DFT results

Q: What does HSE06 give for a (10-11) film of IrPd2Sn4 (about 11 Å thick (on the ordered crystal's own axes))?
A: The theoretical electronic band gap is 0.00 eV.

Q: What does HSE06+D3(BJ) give for TaMo₃Se₆Te₂ [Cm, no. 8]?
A: The theoretical electronic band gap is 0.00 eV.

Task: estimate the MS-B86bl result for SiP [Pnnm, no. 58].
Answer: theoretical electronic band gap 1.03 eV
In the lab, SiP (Cmc21) shows a band gap of 1.71 eV.

Task: estimate the PBE0 result for InSb₂S₄F [C2/m, no. 12].
Answer: theoretical electronic band gap 2.50 eV

Task: estimate the HSE06 result for MgTl₂Cl₄ [C2/m, no. 12].
Answer: theoretical electronic band gap 4.29 eV

Q: What does PBEsol+DMFT give for Fe₇Pt₆ [R-3m, no. 166]?
A: The theoretical electronic band gap is 0.00 eV.

Task: estimate the HSE03 result for the (010) surface of LaY2RhPd2Sn3 [Amm2] (6.5 Å film).
Answer: theoretical electronic band gap 0.00 eV

Q: What does HSE06 give for Li₄V₄Os₄SnPb₃ [P-43m, no. 215]?
A: The theoretical electronic band gap is 0.70 eV.

Task: estimate the PBEsol result for a (110)-oriented Pd₈In surface [I4/mmm, no. 139] (slab thickness = 5.9 Å).
Answer: theoretical electronic band gap 0.00 eV

Q: What does TASK give for Sc₂CrO₆ [I-42m, no. 121]?
A: The theoretical electronic band gap is 2.33 eV.

Q: What does HSE06 give for Li₄BaBi₂ [R-3m, no. 166]?
A: The theoretical electronic band gap is 0.86 eV.

Q: What does HSE06 give for a thin (11-20)-oriented layer of GdPtP (with a thickness of about 10 Å)?
A: The theoretical electronic band gap is 0.00 eV.

Q: What does PBEsol give for a 2D form of CoI₃ [R-3, no. 148] (layer count 1)?
A: The theoretical electronic band gap is 0.79 eV.

Task: estimate the PBEsol+SOC result for a (10-10)-oriented Fe₂Co₃Ge surface [P-3m1, no. 164] (slab thickness = 3.4 Å).
Answer: theoretical electronic band gap 0.00 eV

Q: What does PBEsol give for Zr₃Pt₂Ni [P2₁/m, no. 11]?
A: The theoretical electronic band gap is 0.00 eV.

Q: What does HISS+SOC give for NbReSe₄ [Pm, no. 6]?
A: The theoretical electronic band gap is 1.08 eV.

Task: estimate the evGW0@r2SCAN result for Li₄GeO₄ [Cmcm, no. 63].
Answer: theoretical electronic band gap 7.51 eV

Q: What does HSE06 give for a (100)-oriented Y₄ScSb₅ surface [I4/m, no. 87] (slab thickness = 14.4 Å)?
A: The theoretical electronic band gap is 0.00 eV.

Task: estimate the HSE06 result for a (010)-oriented Fe₉Ge surface [C2/m, no. 12] (slab thickness = 6.0 Å).
Answer: theoretical electronic band gap 0.00 eV

Q: What does r2SCAN give for the (10-10) surface of Fe2Ge [P-62m] (17.1 Å film)?
A: The theoretical electronic band gap is 0.00 eV.

Q: What does HSE06 give for Ta₂C [Pnma, no. 62]?
A: The theoretical electronic band gap is 0.00 eV.
As measured, Ta2C (hexagonal) has a band gap of 0 eV (metallic, no gap).

Q: What does N12 give for a thin (101)-oriented layer of Ta₃WRu₂ (thickness ≈ 9 Å, indexed as {310} in the underlying cubic cell, Cu substituted for the outermost Ru)?
A: The theoretical electronic band gap is 0.00 eV.

Task: estimate the HISS result for SrPt2Zn4 [P42/mnm].
Answer: theoretical electronic band gap 0.00 eV

Q: What does rVV10 give for Zr₄S₇Se [Cm, no. 8]?
A: The theoretical electronic band gap is 0.70 eV.

Task: estimate the TASK result for LaY₂Sc₃O₉ [Cm, no. 8].
Answer: theoretical electronic band gap 4.59 eV

Task: estimate the HSE12s result for InAlN2 [Pna21].
Answer: theoretical electronic band gap 2.98 eV
Measurements on Al0.5In0.5N (alloy, wurtzite, P63mc) find an optical gap of 2.56 eV (film, sputtered on sapphire, degenerate n-type 10^20-10^21 cm-3, Burstein-Moss shifted).

Q: What does HSE06 give for a (100)-oriented Ga₃N₂P surface [Imm2, no. 44] (slab thickness = 6.8 Å)?
A: The theoretical electronic band gap is 2.54 eV.

Q: What does rVV10 give for a 2D form of AgSb₂F₁₂ [P-1, no. 2] (layer count 1)?
A: The theoretical electronic band gap is 0.00 eV.

Q: What does HSE06 give for a (010)-oriented CaIr₂B₂ surface [Fddd, no. 70] (slab thickness = 9.2 Å)?
A: The theoretical electronic band gap is 0.00 eV.

Task: estimate the HISS result for a (110)-oriented Ti₅Rh₄Pd surface [P4/mmm, no. 123] (slab thickness = 8.2 Å).
Answer: theoretical electronic band gap 0.00 eV

Q: What does HSE06 give for BaSrCu2O3 [P-1]?
A: The theoretical electronic band gap is 3.42 eV.

Task: estimate the PBEsol result for a (010)-oriented Au₈Ag₃Al₂ surface [Cmmm, no. 65] (slab thickness = 7.5 Å).
Answer: theoretical electronic band gap 0.00 eV